Computed values

1. α-bismuth orthotantalate: r²SCAN calculated least direct gap with spin-orbit coupling 3.27 eV [experimental value: BiTaO4 (P-1): band gap 2.77 eV (powder, UV-visible diffuse reflectance)]
2. CaGe(BO3)2 (#148), antisite germanium on the boron sublattice (GeB): r²SCAN with HSE06 band edges zero phonon line (hole capture at charge -1) 4.66 eV, relaxation energy (hole capture at charge -1) 1.57 eV, mean phonon energy (hole capture at charge -1) 65 meV, classical barrier to nonradiative capture (hole capture at charge -1) 1.52 eV, emission peak if radiative (hole capture at charge -1) 3.09 eV, emission width at 300 K (hole capture at charge -1) 0.82 eV
3. monocalcium arsenate (CaH4As2O8) (#2), (1-10) face, top layer H, then O, from the bulk band edges: r²SCAN electron affinity 2.9 eV
4. InGa2As3 (#9), arsenic self-interstitial (As_i): r²SCAN+rVV10 with HSE06 band edges transition level above valence band (+1/0) 0.66 eV, transition level below conduction band (+1/0) 0.34 eV
5. Ca5Cu6O12(120) slab (#13), top layer 5 O, then 2 O: r²SCAN work function 4.2 eV
6. aluminium nitride (AlN), hydrogen–hafnium complex (H_i–Hf_Al): PBE0 binding energy (positive if they attract) (Hf_Al(+1) + H_i(+1) → Hf_Al–H_i(+2)) -0.39 eV, binding energy (positive if they attract) (Hf_Al(+1) + H_i(-1) → Hf_Al–H_i(0)) 1.31 eV, binding energy (positive if they attract) (Hf_Al(0) + H_i(-1) → Hf_Al–H_i(-1)) 0.81 eV
7. CsAgO(110) slab (#139), top layer 2 Cs, then AgO2, from the bulk band edges: HSE ionization potential 3.7 eV
8. beta-trisilicon tetranitride (#176), germanium–boron complex (GeSi–BSi): PBE0 (remark: some electrons of B_Si–Ge_Si(-3) may be the host's own) transition level above valence band (-1/-3) 5.56 eV
9. CaIn2S4 (Cccm), interstitial S: r²SCAN with HSE06 band edges (remark: further charges may be stable) zero phonon line (electron capture at charge +2) 2.16 eV, relaxation energy (electron capture at charge +2) 1.74 eV, mean phonon energy (electron capture at charge +2) 23 meV, lower bound on the Huang Rhys factor (electron capture at charge +2) 76.7, classical barrier to nonradiative capture (electron capture at charge +2) 0.03 eV
10. Sc3Se2S2(001) slab (#12), top layer Se, then Sc: r²SCAN tensile surface stress averaged over directions 0.3 N/m
11. Sr3Ga2As4(110) slab (#15), top layer As, then Ga: r²SCAN+rVV10 tensile surface stress averaged over directions 0.9 N/m
12. vanadium aluminium carbide MAX phase(0001) slab (#194), top layer V, then C and, on the other side, top layer Al, then V: r²SCAN mean surface energy 2.50 J/m², mean tensile surface stress averaged over directions 1.0 N/m
13. monoclinic RhBi2(001) slab, top layer Bi, then Bi and Rh: r²SCAN outer atoms move out from slab middle (Bi) -0.19 Å
14. YCuSe2 (#10), magnesium substitutional on copper (MgCu), growth conditions most conducive to defect formation: r²SCAN with HSE06 band edges (remark: further charges may be stable) formation energy with Fermi level in mid gap 0.95 eV
15. CoNi2(011) slab (#71), top layer Ni, then Co: r²SCAN tensile surface stress averaged over directions 2.1 N/m
16. Ba2ZnB6O12(-113) slab (#2), top layer O, then O and O, from the bulk band edges: r²SCAN ionization potential 6.7 eV
17. sodalite-type Mg4P6N12S, terbium substitutional on magnesium (TbMg): HSE (remark: 4f levels left out) transition level above valence band (+1/0) 5.28 eV, transition level below conduction band (+1/0) 1.07 eV
18. CsMnF4(001) slab (#85), top layer half a layer of Cs, then Cs, from the bulk band edges: HSE ionization potential 5.8 eV
19. TlCuThSe3 (#63), chromium substitutional on copper (CrCu): r²SCAN+rVV10 with HSE06 band edges zero phonon line (electron capture at charge +1) 1.54 eV, relaxation energy (electron capture at charge +1) 0.36 eV, mean phonon energy (electron capture at charge +1) 16 meV, lower bound on the Huang Rhys factor (electron capture at charge +1) 22.6, classical barrier to nonradiative capture (electron capture at charge +1) 0.95 eV, emission peak if radiative (electron capture at charge +1) 1.17 eV
20. CaCu (#11): r²SCAN energy of formation -0.1 eV per atom
21. stannite-type Cu2HgGeS4, vacant sulfur site (VS), growth conditions most conducive to defect formation: r²SCAN with HSE06 band edges formation energy with Fermi level at valence band top (charge 0) 1.03 eV, formation energy with Fermi level at valence band top (charge -2) 3.25 eV
22. WCoP (#62), dilute limit of Cu doping: r²SCAN (remark: it replaces W; with a chemical potential of 0.0 eV for the replaced atom) heat of solution from its element 0.44 eV
23. B2 TaRu(100) slab (#221), top layer Ru, then Ta and, on the other side, top layer Ta, then Ru: r²SCAN mean surface energy 2.79 J/m², mean tensile surface stress averaged over directions 2.9 N/m
24. BaCuF4 (#36): r²SCAN nearest neighbours (Cu–F) 1.88 Å, nearest neighbours (Ba–F) 2.66 Å